DFT results

monoclinic HfSn3S8 in Pm, #6 | DFT-r2SCAN | theoretical largest gap near E_F 0.595 eV | theoretical E_LUMO − E_HOMO 0.595 eV
monoclinic Ba2Cu2SSe2 in C2/m, #12, substitutional Mg impurity at the Cu site (MgCu), 1 in 8 | DFT-HSE06 | theoretical largest gap near E_F 1.888 eV | theoretical E_LUMO − E_HOMO 0.000 eV
titanite-type CaGe2O5 in C2/c, #15 | LC-ωPBE | theoretical largest gap near E_F 10.30 eV | theoretical E_LUMO − E_HOMO 10.30 eV
triclinic Cd5HgTe6 in P1, #1, substitutional Sb impurity at the Te site (SbTe) (site 3 of 3), 1 in 18 | DFT-r2SCAN | theoretical largest gap near E_F 0.745 eV | theoretical E_LUMO − E_HOMO 0.000 eV
Li2Ba2PSb in P-6m2, neutral Sb vacancy, 24-atom cell | DFT-r2SCAN | theoretical largest gap near E_F 0.638 eV | theoretical E_LUMO − E_HOMO 0.000 eV
monoclinic Ga2Ti2O7 in P21/c, #14, substitutional Al impurity at the Ga site (AlGa), 1 in 8 | RS-DDH | theoretical largest gap near E_F 6.069 eV | theoretical E_LUMO − E_HOMO 6.069 eV
LaBiAl2O6 in R3, neutral La-on-Al antisite (site 2 of 2), 40-atom cell | PBE0-1/3 | theoretical largest gap near E_F 5.413 eV | theoretical E_LUMO − E_HOMO 5.413 eV
tetragonal Sr2SnO4 in P42/ncm, #138, substitutional Na impurity at the Sn site (NaSn), 1 in 4 | DFT-PBEsol | theoretical largest gap near E_F 2.539 eV | theoretical E_LUMO − E_HOMO 0.000 eV; vs experiment: undoped Sr2SnO4 (Cmce): optical gap 4.6 eV (roughly, at an unstated temperature, by optical absorption)
orthorhombic TiGeO4 in Pmmm, #47, substitutional Hf impurity at the Ti site (HfTi) (site 1 of 2), 1 in 8 | HISS | theoretical largest gap near E_F 4.107 eV | theoretical E_LUMO − E_HOMO 4.107 eV
SnSb2Te4 in R-3m | LAK | theoretical largest gap near E_F 0.307 eV | theoretical E_LUMO − E_HOMO 0.307 eV
monoclinic MgZn7S5Se3 in Cm, #8, neutral Se vacancy (VSe) (site 3 of 3), 32-atom cell | r2SCAN+SOC | theoretical largest gap near E_F 1.985 eV | theoretical E_LUMO − E_HOMO 1.985 eV
orthorhombic CaMg2S3 in Immm, #71, neutral Mg vacancy (VMg), 30-atom cell | r2SCANh (remark: doubtful: the moment doesn't fit the electron count, so bands are partly filled on this k-mesh) | theoretical largest gap near E_F 3.885 eV | theoretical E_LUMO − E_HOMO 0.000 eV | net spin magnetisation per cell 0.750 μ_B | largest single-site spin moment (m_max) 0.257 μ_B
tetragonal Ba2RuN2 in I4/mmm, #139 | r2SCAN0 | theoretical largest gap near E_F 1.109 eV | theoretical E_LUMO − E_HOMO 1.109 eV
h-YInO3, substitutional Fe impurity at the In site (FeIn), 1 in 6 | DFT-r2SCAN | theoretical largest gap near E_F 1.842 eV | theoretical E_LUMO − E_HOMO 1.842 eV; vs experiment: undoped YInO3 (P63cm): band gap 3.8 eV (powder, diffuse reflectance edge)
monoclinic Na2CoSnO4 in P2/m, #10 | evGW0@r2SCAN | theoretical largest gap near E_F 2.494 eV | theoretical E_LUMO − E_HOMO 2.494 eV
rhombohedral Y2Sc2GaN5 in R3m, #160 | r2SCAN+rVV10 | theoretical largest gap near E_F 0.744 eV | theoretical E_LUMO − E_HOMO 0.744 eV
monoclinic Pb3Zr2TiO9 in Cm, #8, substitutional Bi impurity at the Zr site (BiZr), 1 in 6 | DFT-PBEsol | theoretical largest gap near E_F 1.718 eV | theoretical E_LUMO − E_HOMO 0.216 eV
cinnabar-type HgSe | DFT-HSE06 | theoretical largest gap near E_F 1.803 eV | theoretical E_LUMO − E_HOMO 1.803 eV; vs experiment: HgSe (F-43m): band gap 0.0 eV (zero-gap material)
hexagonal RaPdO3 in P63mc, #186, neutral Ra vacancy (VRa), 30-atom cell | DFT-HSE06 | theoretical largest gap near E_F 3.016 eV | theoretical E_LUMO − E_HOMO 0.000 eV
monoclinic La2W3O12 in C2/c, #15, substitutional Cu impurity at the W site (CuW) (4-fold site), 1 in 6 | DFT-HSE06 | theoretical largest gap near E_F 3.463 eV | theoretical E_LUMO − E_HOMO 3.463 eV | net spin magnetisation per cell 1 μ_B | largest single-site spin moment (m_max) 0.721 μ_B
tetragonal CdHgZn2Te4 in P-4m2, #115, substitutional Se impurity at the Te site (SeTe) (next to 2 Hg and 2 Zn), 25% Se | SOGGA11 | theoretical largest gap near E_F 1.317 eV | theoretical E_LUMO − E_HOMO 1.317 eV
MgMn2O8, substitutional Re impurity at the Mn site (ReMn) in a sheet, 1 in 6 | HISS | theoretical largest gap near E_F 3.647 eV | theoretical E_LUMO − E_HOMO 3.647 eV
monoclinic Na2NiPbO4 in P2/m, #10, neutral Pb-on-Ni antisite (PbNi), 32-atom cell | HISS | theoretical largest gap near E_F 1.423 eV | theoretical E_LUMO − E_HOMO 1.423 eV | net spin magnetisation per cell 6 μ_B | largest single-site spin moment (m_max) 1.770 μ_B
gamma-Ni2SiO4, substitutional F impurity at the O site (FO), 1 in 16 | HISS (remark: doubtful) | theoretical largest gap near E_F 2.585 eV